Calculated properties

## Hf2CSe MAX phase
TM results
mean density of states in a window of roughly ±0.4 eV centred on EF: 0.214 states/eV per atom

## Sn2ZnNa2S6 in No. 43, Sb substituting for Sn, substituted fraction x = 1/8
DFT (r2SCAN) results
lattice parameter a: 13.18 Å
cell length b: 23.55 Å
c-axis length: 7.294 Å
change in cell volume per atom: -0.193 %

## Li2BrI in Cm
DFT (r2SCAN) results
ΔHf: -1.66 eV per atom

## Mo4ZnMg3O16 in No. 5
DFT (r2SCAN) results
ZnMoO4–MgMoO4 mixing energy (P2/c endmembers as reference): -0.298 meV atom⁻¹

## MoWSSe3, freestanding sheet
r2SCAN+rVV10 results
remark: doubtful
ionization potential: 5.76 eV

## Sc2Ge2Te5 in No. 160, neutral missing Ge atom (site 2 of 2), 36-atom supercell, referenced to the pure elements
rVV10 results
defect formation enthalpy ΔHf: 0.78 eV

## Ga8TeSe6S in No. 156, neutral missing Ga atom (site 6 of 8), 48-atom supercell, referenced to the pure elements
rVV10 results
defect formation enthalpy ΔHf: 1.24 eV

## Mg3Ir2Ag in P4/mmm, (110) surface, 4.5 Å film
DFT-PBEsol results
electron work function: 3.43 eV

## Ti3B2 in No. 127, neutral missing Ti atom (12-fold site), cell size N_atoms = 30
AM05 results
mean density of states in a window of roughly ±0.4 eV centred on EF: 0.874 states/eV per atom

## InSeS in No. 14, Hg substituting for In, substituted fraction x = 1/8
AM05 results
remark: doubtful: it includes the strain energy of another functional's geometry
energy of substitution: 1.77 eV

## WNiO4 in No. 13, Sb substituting for W, with 25% antimony
hybrid DFT (HSE06) results
remark: not the ground state
computed largest eigenvalue gap in the neighborhood of the Fermi level: 1.497 eV
computed HOMO-LUMO gap: 0.811 eV
total spin moment ms of the cell: 7 Bohr magnetons
largest single-site spin moment (m_max): 1.725 Bohr magnetons
measured: undoped WNiO4 (monoclinic wolframite, P2/c): band gap = 3.0 eV (powder, 300 K, optical absorption)

## ZnSr2Ba in No. 99, (110) face, slab thickness = 11.4 Å
DFT (r2SCAN) results
nearest-neighbor distance averaged over all atoms: 3.499 Å
distance between the top and bottom atomic planes of the slab: 8.870 Å
minimum distance between any two atoms: 3.229 Å

## LaMg6Ca in No. 187, Pb substituting for Mg (site 1 of 2), substituted fraction x = 1/36
EV93 results
mean density of states in a window of roughly ±0.4 eV centred on EF: 0.719 states/eV per atom

## SnTlTi6C2 in No. 225
HSEsol results
computed energy band gap: 0.00 eV

## Nb5IrRh4 in P4/mmm
DFT-PBEsol results
ΔHf: -0.45 eV per atom

## BaYAg2 in P4/mmm
PET-OMAD-S (machine-learned potential) results
elastic modulus C44: 15.00 GPa
Voigt-Reuss-Hill Poisson ratio ν_VRH: 0.313
longitudinal acoustic velocity (polycrystalline average): 3.077 km/s
polycrystalline transverse sound velocity: 1.605 km/s
Debye temperature from elastic wave velocities: 178.1 K

## NbLuO4 in No. 12, (110) face, slab thickness = 11.3 Å
N12 results
ionization potential: 6.46 eV

## KHI2 in No. 140
HSE12s results
computed energy band gap: 4.69 eV

## hcp Ag in No. 194, Zr at a substitutional site, substituted fraction x = 1/36
DFT-PBEsol results
remark: doubtful
energy of substitution: 0.10 eV

## RbGaCr2O8 in C2/m, Nb substituting for Cr, 1 in 6
DFT (r2SCAN) results
computed largest eigenvalue gap in the neighborhood of the Fermi level: 2.217 eV
computed HOMO-LUMO gap: 0.502 eV

## SnAl3Sr2 in No. 166, Na substituting for Sr, substituted fraction x = 1/8
r2SCAN+D3(BJ) results
mean density of states in a window of roughly ±0.4 eV centred on EF: 0.393 states/eV per atom

## Fe4CaSr3O12 in No. 123, neutral missing O atom (site 2 of 3), cell size N_atoms = 40
HSE12s results
remark: doubtful
total spin moment ms of the cell: 34 Bohr magnetons

## CoSb2O3Br2 in No. 2, freestanding sheet, thickness of 2 layers
r2SCAN+rVV10 results
remark: not the ground state
cleavage energy Ecl: 0.29 J/m2

## HfBe2 in No. 191, Ti substituting for Hf, substituted fraction x = 1/12
DFT-PBEsol results
mean density of states in a window of roughly ±0.4 eV centred on EF: 0.588 states/eV per atom